compound; symmetry; case; functional; remark; result; experimental value
ordered Ga₀.₅Al₀.₅As; Cm; -; DFT-r2SCAN; -; "crystal density 4.482 g/cm^3; average nearest-neighbor distance ⟨dNN⟩ 2.453 angstrom; a-axis lattice constant 20.77 angstrom; unit-cell parameter b 4.003 angstrom; lattice parameter c 6.591 angstrom; ∠(a, c) of the conventional cell 90.00 °"; -
tetragonal KSbF₆; P4₂/mcm; -; DFT-PBEsol; -; volume per atom 16.9 Å³ per atom; -
gamma′-TiCo₃; -; -; DFT-PBEsol; -; wavenumber of the lowest-lying optical phonon at the Brillouin zone centre (negative if imaginary) 188.5 1/cm; -
NiAs-type MnSe; P6₃/mmc; -1% strain applied along the [1-100] axis; DFT-PBEsol; -; maximum local spin moment 3.908 μB; -
ordered Hf₀.₅Zr₀.₅O₂; P2₁/m; +1% uniaxial deformation along [100], cell otherwise fixed; DFT-PBEsol; -; "average nearest-neighbor distance ⟨dNN⟩ 2.060 angstrom; minimum distance from Hf to its nearest neighbors 2.054 angstrom; longest Hf–X distance (X = first-shell neighbor) 2.060 angstrom"; -
ordered Mg₀.₅Zn₀.₅O; P-4m2; P = 5 GPa; GW (G₀W₀@PBEsol); -; calculated bandgap energy 3.95 eV; Mg0.5Zn0.5O (alloy, P63mc): band gap = 4.5 eV (film)
titanium molybdenum nitride (TiMoN₂); P6₃/mmc; -; DFT-PBE; doubtful: it includes the strain energy of another functional's geometry; enthalpy of formation -0.97 eV atom⁻¹; -
Mg-In compound MgIn₃; Pm-3m; -; DFT-PBEsol; -; wavenumber of the lowest-lying optical phonon at the Brillouin zone centre (negative if imaginary) 64.70 1/cm; -